Calculated properties

[PET-OMAD-S+D3(BJ) (machine-learned potential)] Mg6S2Se3Te (P3m1): VRH shear modulus G = 12.44 GPa, E_Hill = 34.44 GPa, stiffness matrix element C11 = 67.44 GPa, stiffness matrix element C12 = 44.18 GPa, stiffness matrix element C13 = 37.25 GPa, stiffness matrix element C33 = 73.81 GPa
[GGA-PBEsol] HfTi3O8 (Cm): ΔEf = -3.2 eV/atom
[GGA-PBEsol] Ti2NbVO8 (Immm), biaxially strained by -2.4% in the (010) plane, cell otherwise fixed: net spin moment = 0.2 μ_B/atom
[SevenNet-0+D3(BJ) (machine-learned potential)] MoCrS4 (P-6m2): VRH shear modulus G = 27.39 GPa, E_Hill = 73.89 GPa, stiffness matrix element C11 = 170.9 GPa, stiffness matrix element C12 = 105.6 GPa, stiffness matrix element C13 = 40.19 GPa, stiffness matrix element C33 = 90.95 GPa
[PET-OMAD-S (machine-learned potential)] Hg5Se4Te (Imm2): ΔEf = -0.2 eV/atom
[bond-order (force field)] Cd8Se3Te5 (Pm), ε_[010] = -2.4%, uniaxial: strain energy = 2.516 meV atom⁻¹, tension-positive uniaxial stress = -1.023 GPa
[GGA-PBE] CoCuIn (P3m1): average DOS within approximately ±0.2 eV of the Fermi level = 0.996 states/eV per atom, mean Fermi velocity ⟨vF⟩ = 2.706 10⁵ m/s, near-EF spin polarization = -61.69 %, maximum local spin moment = 1.306 μB
[GGA-PBE] Ga5Sb4Bi (I-4m2): cell volume per atom = 31 A^3/atom
[r2SCANh] TiSiC2 (P3m1), pressure: 3 GPa: computed band gap = 1.9 eV
[r²SCAN] rutile SnO2 (P4_2/mnm): cell volume per atom = 12 A^3/atom [measured: volume 11.91 Å³/atom (diffraction)]
[PW91] SiGe (Imm2), uniaxially strained by +1.6% along [100], zero transverse strain: electron band mass = 0.27 m0
[r²SCAN] Al (Fm-3m): bulk modulus K = 93 GPa [measured: bulk modulus 76 GPa (fcc, 298 K, from elastic constants)]
[GGA-PBEsol] Fe3CoPdNi7 (Pmm2), +1.5% biaxial strain in the (001) plane, other dimensions held: average DOS within approximately ±0.4 eV of the Fermi level = 0.851 states/eV per atom, near-EF spin polarization = -57.67 %, maximum local spin moment = 2.958 μB, strain energy = 6.776 meV atom⁻¹, average of the two in-plane principal stresses (tension taken as positive) = 6.653 GPa
[MACE-MPA-0 (machine-learned potential)] BaPtO2 (R-3m) (remark: doubtful: it relaxed to a cell whose proportions differ from the given one's by over 8%): cell volume per atom = 24 A^3/atom
[HSE06@PBE] zincblende AlP (F-43m), ε_[110] = +3.6%, uniaxial: computed Eg (direct) = 3.634 eV [measured: unstrained AlP (F-43m): smallest direct gap 3.6 eV (298 K)]
[GW (G₀W₀@PBE)] Ge4STe3 (Pm): computed Eg (direct) = 0.447 eV
[revPBE] Sr3NbRu2O9 (Cmmm), biaxially strained by -1% in the (001) plane: average DOS within approximately ±0.4 eV of the Fermi level = 0.349 states/eV per atom, near-EF spin polarization = -43.67 %, maximum local spin moment = 1.050 μB
[GGA-PBEsol] BaSrHf2O6 (Cmmm), +0.75% uniaxial strain along [100]: distance from barium to the furthest atom in its first coordination sphere = 3.117 angstrom, average strain perpendicular to the loading direction = -0.132 %
[GGA-PBEsol] hexagonal Gd2O3 (P-3m1): hole effective mass (harmonic mean over directions) = 1.049 m0, highest Γ-point phonon frequency of the simulation cell = 572.9 cm⁻¹, maximum local spin moment = 6.759 μB
[PBE+D3(BJ)] HfTiN2Cl2 (Pmm2) (remark: doubtful): electron band mass = 0.48 m0
[PBE0@PBE] In4Se3S (P3m1), biaxially strained by -1.2% in the (0001) plane: computed Eg (direct) = 1.907 eV
[DFT-LDA] CdSn3S4 (P4mm), pressure: 2 GPa: cell volume per atom = 21 A^3/atom
[GGA-PBEsol] TiVO4 (Cmmm), fixed TiNbO4 cell: average distance from each atom to its closest neighbor = 1.952 angstrom, mean V-site bond distance (CN = 6) = 1.971 angstrom
[RPBE] hexagonal WO3 (P6/mmm), uniaxially strained by +3% along [1-100], zero transverse strain (remark: doubtful): hole effective mass (harmonic mean over directions) = 1.881 m0